compound & space group & case & theory & remark & result & measured \\
\hline
cubic Laves phase LuAl2 & Fd-3m & - & r2SCAN & - & density of states within about 0.2 eV of the Fermi level 0.561 states/eV per atom & - \\
Ba2InSbSe5 & Cmc21 & +2.25% uniaxial strain along [001] & TPSS & - & computed smallest direct gap 1.429 eV & - \\
Mg₇PbSe₆Te₂ & Amm2, No. 38 & -1.2% uniaxial strain along [001] & PET-MAD-S 1.6 (machine-learned potential) & - & volume 29.5 Å³/atom & - \\
wurtzite InAs & P63mc & - & PBE & doubtful & elastic constant C44 19.92 GPa; Poisson's ratio (Hill average) 0.294; Vickers hardness (empirical estimate) 3.490 GPa; longitudinal speed of sound in a polycrystal 3.858 km/s; transverse speed of sound in a polycrystal 2.085 km/s; elastic Debye temperature 223.9 K & InAs (F-43m): Poisson's ratio = 0.28 (polycrystal), microindentation hardness = 380 kgf/mm², or 3.73 GPa, longitudinal speed of sound = 4.28 km/s, transverse speed of sound = 2.35 km/s; InAs (cubic, F-43m): Debye temperature = 251 K \\
Ge₂InSbSe₅ & P3m1, No. 156 & - & PBE & doubtful & mean electron effective mass 0.36 m_e & - \\
NiPdSi₂ & P2₁/m, No. 11 & - & PBE & - & volume 13.7 Å³/atom & - \\
ErMn2AlAs & I4mm & - & PBEsol & - & formation energy -0.37 eV/atom & - \\
CrSe₂V & C2/m, No. 12 & +1.2% uniaxial strain along [010] & PET-OMat-S (machine-learned potential) & - & volume 17.9 Å³/atom & - \\
PtCuTe2 & P4/mmm & - & PET-OMat-S (machine-learned potential) & - & shear modulus (Hill average) 18.53 GPa; Young's modulus (Hill average) 52.03 GPa; elastic constant C11 114.3 GPa; elastic constant C12 109.7 GPa; elastic constant C13 47.29 GPa; elastic constant C33 177.7 GPa & - \\
LiMn4O8 & R-3m & +2% uniaxial strain along [0001], other dimensions held & PBEsol & - & net magnetic moment 0.85 μB/atom & - \\
NbW & Cmmm & -1.5% uniaxial strain along [010] & PBE & - & volume 16.9 Å³/atom & - \\
AuCu3-type Pt₃Y & - & - & PBEsol & - & volume 16.7 Å³/atom & volume = 16.93 Å³/atom (diffraction) \\
Pt & Fm-3m & - & r2SCAN & - & volume 15.4 Å³/atom & volume = 15.08 Å³/atom (diffraction) \\
CVW & Pmn2₁, No. 31 & +0.8% uniaxial strain along [100] & PBE & - & longest distance from V to its first shell of neighbours 2.054 Å; mean transverse strain -0.218 % & - \\
ordered GeS₀.₂Te₀.₈ & I4/mmm, No. 139 & - & vdW-DF-C09 & - & volume 25.4 Å³/atom & - \\
ordered Mg₀.₃₇₅Cd₀.₂₅Zn₀.₃₇₅S & Cmm2, No. 35 & - & PET-OMat-S (machine-learned potential) & - & bulk modulus 59 GPa & - \\